Calculated properties

compound; space group; case; lab value; theory; remark; result
ordered PbSnSeTe0.5S0.5; Cm, #8; +1.6% uniaxial strain along [010]; -; DFT-HSE06; without LO-TO splitting; highest optical phonon frequency at Γ 179 cm^-1
Mg3HgS2SeTe; Cm; -; -; r2SCAN+D4+SOC; -; atomic volume 26.5 Å^3/atom
Sr2BaO3; Immm, #71; -; -; DFT-r2SCAN; -; atomic volume 19.5 Å^3/atom
Ti2Ba3S6; I4/mmm, #139; -; -; optB88-vdW; doubtful: it includes the strain energy of another functional's geometry; E_f -2.02 eV per atom
Rh4Pt; I4/m; on the lattice of Rh4Ni; -; DFT-r2SCAN; -; D(E) averaged from about 0.2 eV below to about 0.2 eV above EF 1.233 states/eV per atom
Cu9Au2Ag; P-3m1, #164; -; -; DFT-r2SCAN; -; E_f 0.00 eV per atom
perovskite AlTi3C; -; -; -; LAK; -; E_f -0.65 eV per atom
Sc2S; P-3m1; -; -; MS-PBEl; -; E_f -1.24 eV per atom
lithium cyanide; Pmmn, #59; -; LiCN (Pnma): volume = 17.69 Å³/atom (diffraction); DFT-PBEsol; -; atomic volume 11.4 Å^3/atom
NiMoGe; Imma, #74; -; -; DFT-HSE06; -; computed energy gap 0.00 eV
Ni6In2N; Fm-3m; -; -; PET-OMat-S (machine-learned potential); -; atomic volume 12.2 Å^3/atom
ordered Mg0.25Hg0.75S0.5Se0.5; R3m, #160; -; -; DFT-PBEsol; -; D(E) averaged from about 0.2 eV below to about 0.2 eV above EF 0.410 states/eV per atom